Calculated properties

Y8CuAl2 (space group #12) by r2SCAN meta-GGA -> elastic modulus c46 3.5 GPa
C13H9F4I2NOS (space group #4) by r²SCAN+rVV10 -> absolute value of the nuclear quadrupole coupling constant of nitrogen 4.29 MHz, highest nuclear quadrupole resonance frequency of nitrogen 3.69 MHz, EFG Vzz (S) -21.6 ×10²¹ V/m², EFG asymmetry (S) 0.29, absolute value of the nuclear quadrupole coupling constant of sulfur 36.2 MHz, highest nuclear quadrupole resonance frequency of sulfur 18.4 MHz
BaRhGa2 (space group Pmmn) by r2SCAN meta-GGA -> average volume of barium atoms by Bader partitioning 29.6 Å^3, average volume of rhodium atoms by Bader partitioning 25.8 Å^3, average volume of gallium atoms by Bader partitioning 19.6 Å^3
Ca3Ru2O7 (space group #13) by r2SCAN meta-GGA -> ΔHf -2.24 eV atom⁻¹
Ba2Au4AlSn3 (space group #115) by r2SCAN meta-GGA -> real part ε1 of the complex permittivity for 633 nm light -2.2, optical dielectric constant (imaginary part, 633 nm) 17
Al5As3Se3 (space group #25) by r²SCAN shifted to the HSE06 gap -> a-axis refractive index at 589 nm 2.73, index of refraction along b at a wavelength of 589 nm 2.75, index of refraction along c at a wavelength of 589 nm 2.75
La2AlSe (space group #63) by r²SCAN+rVV10 -> average volume per atom 29.2 A^3/atom
Y2Co3Ru (space group P63/mmc) by r2SCAN meta-GGA -> nearest-neighbour Co–Co distance 2.46 Å, dNN(Co–Ru) 2.68 Å, dNN(Y–Ru) 2.94 Å
La8Co3Pt2 (space group C2/m) by r2SCAN meta-GGA -> Fermi-level DOS projected onto La 5d orbitals (per eV per La atom) 0.75, Fermi-level DOS projected onto La 4f orbitals (per eV per La atom) 0.064, Fermi-level DOS projected onto Co 3d orbitals (per eV per Co atom) 0.25, Fermi-level DOS projected onto Pt 5d orbitals (per eV per Pt atom) 0.088
V5W(PO4)6 (space group P1) by HSE06 hybrid DFT -> computed lowest direct bandgap 1.63 eV
Cu2AuAsS4 (space group #121) by r2SCAN meta-GGA -> solar absorptance of an opaque sample 65 %, fraction of daylight transmitted by a 10-nm-thick film 52 %, hyperbolic bandwidth 0.00 eV, average interband contribution to Im(ε) in the 800–2500 nm range 11
Mg4Ni2GaAl (space group P-6m2) by r2SCAN meta-GGA -> number of electrons in occupied 3d states per Ni atom 9.0, barycentre of the filled part of the Ni 3d band referenced to the Fermi energy -1.77 eV, number of electrons in occupied 4s states per Ga atom 1.5, barycentre of the filled part of the Ga 4s band referenced to the Fermi energy -6.49 eV, number of electrons in occupied 4p states per Ga atom 3.2, barycentre of the filled part of the Ga 4p band referenced to the Fermi energy -2.69 eV
Rb2GaPuCl6 (space group #14) by r²SCAN+U -> magnitude of ms(Pu) with SOC 4.55 μ_B, net spin magnetic moment including spin–orbit interaction 4.85 μB per formula unit
C6H12O2N2 (space group P-1) by r²SCAN+rVV10 shifted to the HSE06 gap -> photon energy at which the direct absorption coefficient reaches 1 μm⁻¹ 6.25 eV, computed absorption onset relative to the band gap 0.24 eV, photon energy at which the direct absorption coefficient reaches 10 μm⁻¹ 6.64 eV, α_dir(589 nm) 0.00 per μm, theoretical maximum power conversion efficiency of a 0.5 μm thick solar cell from direct absorption 0.0 %
Ca7CuPt2O12 (space group #5) by r2SCAN meta-GGA -> mean local plus induced spin moment per Cu atom 1 μ_B
Sc2RhSi3 (space group #194) by r2SCAN meta-GGA -> Fermi-level density of states 0.29 per eV per atom
Rh (space group #225) by r2SCAN meta-GGA -> Drude plasma energy ħΩ_p 10.32 eV, Fermi-surface rms average of vF 6.75 ×10⁵ m/s, product of resistivity and mean free path 3.21 ×10⁻¹⁶ Ω m² [experiment: plasma energy 4.16 eV (from infrared Drude fit, optical); Rh (Fm-3m): product of resistivity and mean free path 4.5 10⁻¹⁶ Ω m² (film, by Fuchs' model, Fuchs-Sondheimer fit of resistivity against thickness)]
Rb2KYCl6 (space group #14) by r²SCAN+rVV10 -> band center ε_3p − E_VBM of occupied Cl states -0.75 eV
NbNiIr2 (space group #123) by r2SCAN meta-GGA -> μ0M 0.15 T, spin polarization at the Fermi level -25 %
Nb4SnC2As (space group #187) by r2SCAN meta-GGA -> Fermi-level DOS projected onto Nb 4d orbitals (per eV per Nb atom) 0.74, Fermi-level DOS projected onto Sn 5s orbitals (per eV per Sn atom) 0.044, Fermi-level DOS projected onto Sn 5p orbitals (per eV per Sn atom) 0.25, Fermi-level DOS projected onto C 2p orbitals (per eV per C atom) 0.098, Fermi-level DOS projected onto As 4s orbitals (per eV per As atom) 0.020, Fermi-level DOS projected onto As 4p orbitals (per eV per As atom) 0.15
YAsS4 (space group P-1) by r²SCAN+rVV10 -> elastic modulus c45 0.6 GPa, elastic modulus c46 -2.7 GPa, elastic modulus c56 2.5 GPa
RbPaTiO5 (space group #15) by r2SCAN meta-GGA -> EFG Vzz (Rb) 6.21 ×10²¹ V/m², EFG asymmetry (Rb) 0.69, absolute value of the nuclear quadrupole coupling constant of rubidium 20.0 MHz, highest nuclear quadrupole resonance frequency of rubidium 10.8 MHz, EFG Vzz (Pa) 34.6 ×10²¹ V/m², EFG asymmetry (Pa) 0.31
Zn4Al3 (space group #2) by r2SCAN meta-GGA -> lightness (L*) 89, a* value 1, b* coordinate in CIELAB colour space -8, CIELAB chroma C* 8
SrAu2ZnGa2 (space group #164) by r2SCAN meta-GGA -> number of electrons in occupied 4p states per Ga atom 2.8, barycentre of the filled part of the Ga 4p band referenced to the Fermi energy -3.11 eV
SrCmVO4 (space group #39) by r²SCAN+U -> mean Bader effective charge QB of Sr 1.58 e, ⟨q_Bader⟩(Cm) 2.05 e, mean Bader effective charge QB of V 1.92 e, mean Bader effective charge QB of O -1.38 e
Ba2Pd2Cu (space group #71) by r2SCAN meta-GGA -> elastic modulus c11 85.8 GPa, elastic modulus c12 41.5 GPa, elastic modulus c13 34.7 GPa, elastic modulus c22 63.6 GPa, elastic modulus c23 29.9 GPa, elastic modulus c33 78.9 GPa
LaYCo2Ge2C (space group #8) by r2SCAN meta-GGA -> volume scaling exponent of the magnetic moment 2.65, K 96.8 GPa
Ag3Au5 (space group #25) by r2SCAN meta-GGA -> Fermi-level DOS projected onto Ag 4d orbitals (per eV per Ag atom) 0.047, Fermi-level DOS projected onto Au 5d orbitals (per eV per Au atom) 0.086
SrFeNiAs2 (space group #119) by r2SCAN meta-GGA -> magnetic moment per atom 0.00 μB per atom
NaCaCrH6 (space group #216) by r2SCAN meta-GGA -> ΔHf -0.36 eV atom⁻¹
YMnRhSi2 (space group #119) by r2SCAN meta-GGA (remark: metallic, and in good metals electrons carry most of the heat) -> ratio of bulk modulus to shear modulus 1.62, speed of longitudinal sound waves 6.33 km s⁻¹, S-wave velocity VS 3.69 km s⁻¹, Debye sound velocity vD 4.09 km s⁻¹, T_Debye 479 K, κL,min 1.2 W/(m·K)
RbMnPaO5 (space group #9) by r²SCAN+U -> μ0M 0.26 T